Formula  Symmetry  Case  Method  Result  experimental value
orthorhombic LiC  Immm  ε_biaxial = -1.5%, strain plane (100)  DFT-PBE  lattice constant a 3.668 Å; lattice constant b 4.757 Å; lattice constant c 5.286 Å  LiC (Immm): a = 3.656, b = 4.834, c = 5.442 Å (single crystal, powder X-ray diffraction, on the paper's own axes)
FeSb2  Pnnm  -  DFT-PBEsol  lattice constant a 5.774 Å; lattice constant b 6.429 Å; lattice constant c 3.119 Å  a = 5.828, b = 6.533, c = 3.196 Å (300 K, synchrotron powder diffraction, on the paper's own axes)
GaBNSb  P3m1  -  DFT-PBEsol  lattice constant a 3.446 Å; lattice constant c 5.833 Å; density 5.986 g/cm³; mean distance to the nearest neighbour 1.856 Å; shortest distance between two atoms 1.555 Å  -
orthorhombic PbSO3  Pnma  -  DFT-PBEsol  lattice constant a 7.884 Å; lattice constant b 5.470 Å; lattice constant c 6.769 Å; density 6.537 g/cm³; mean distance to the nearest neighbour 1.741 Å; shortest distance between two atoms 1.533 Å  density = 6.468 g/cm³
hexagonal NbWSe4  P-6m2  arsenic replacing selenium (AsSe) (next to 3 W), 1 in every 16 substituted  r²SCAN+D3(BJ)  lattice constant a 3.388 Å; lattice constant c 12.79 Å; mean distance from the doped site to its 3 nearest neighbours 2.531 Å; change in volume per atom -0.310 %  -
rhombohedral CoNiGeSi3  R3m  manganese replacing nickel (MnNi), 1 in every 4 substituted  DFT-PBE  lattice constant a 3.869 Å; lattice constant c 19.01 Å; mean distance from the doped site to its 8 nearest neighbours 2.363 Å; change in volume per atom 0.369 %  -
trigonal Zn6S5Se  P3m1  -  DFT (r2SCAN)  lattice constant a 3.837 Å; lattice constant c 18.90 Å  -
tetragonal LiGaSe2  P-4m2  -  DFT-PBEsol  lattice constant a 3.903 Å; lattice constant c 6.041 Å; density 4.233 g/cm³; mean distance to the nearest neighbour 2.451 Å; mean distance from Se to its 4 nearest neighbours 2.468 Å  LiGaSe2 (Pna21): density = 4.24 g/cm³ (single crystal, calculated from X-ray cell)